Computed values

1. RhPd2In6 [P-3m1, No. 164]: PET-MAD-S 1.6 (machine-learned potential) elastic constant C44 19.32 GPa, Poisson's ratio (Hill average) 0.399, longitudinal speed of sound in a polycrystal 3.649 km/s, transverse speed of sound in a polycrystal 1.499 km/s, elastic Debye temperature 181.2 K
2. CaPd4P2 [P4_2/mnm, No. 136]: MACE-MPA-0 (machine-learned potential) elastic constant C44 39.40 GPa, Poisson's ratio (Hill average) 0.368, longitudinal speed of sound in a polycrystal 4.587 km/s, transverse speed of sound in a polycrystal 2.099 km/s, elastic Debye temperature 278.4 K
3. Ta2NbVN4 [P-6m2, No. 187]: SevenNet-0 (machine-learned potential) elastic constant C44 76.00 GPa, Poisson's ratio (Hill average) 0.340, longitudinal speed of sound in a polycrystal 6.696 km/s, transverse speed of sound in a polycrystal 3.298 km/s, elastic Debye temperature 501.2 K
4. In4Se3S [P3m1, No. 156]: SevenNet-l3i5+D3(BJ) (machine-learned potential) elastic constant C44 7.71 GPa, Poisson's ratio (Hill average) 0.320
5. YRhSb [F-43m, No. 216]: N12 elastic constant C44 36.33 GPa, Poisson's ratio (Hill average) 0.322, longitudinal speed of sound in a polycrystal 4.599 km/s, transverse speed of sound in a polycrystal 2.358 km/s, elastic Debye temperature 279.2 K
6. La2S3 [R-3c]: r2SCAN meta-GGA elastic constant C44 20.69 GPa, Poisson's ratio (Hill average) 0.355, longitudinal speed of sound in a polycrystal 4.496 km/s, transverse speed of sound in a polycrystal 2.129 km/s, elastic Debye temperature 230.2 K [expt.: La2S3 (I-43d): Debye temperature = 320 K (calorimetric, adiabatic calorimetry)]
7. Ta3Nb5N8 [P-6m2, No. 187]: PET-OMAD-S (machine-learned potential) elastic constant C44 197.9 GPa, Poisson's ratio (Hill average) 0.255
8. Zr2TaFe [P4mm, No. 99]: PET-OMat-S (machine-learned potential) elastic constant C44 31.26 GPa, Poisson's ratio (Hill average) 0.372, longitudinal speed of sound in a polycrystal 4.095 km/s, transverse speed of sound in a polycrystal 1.851 km/s, elastic Debye temperature 234.7 K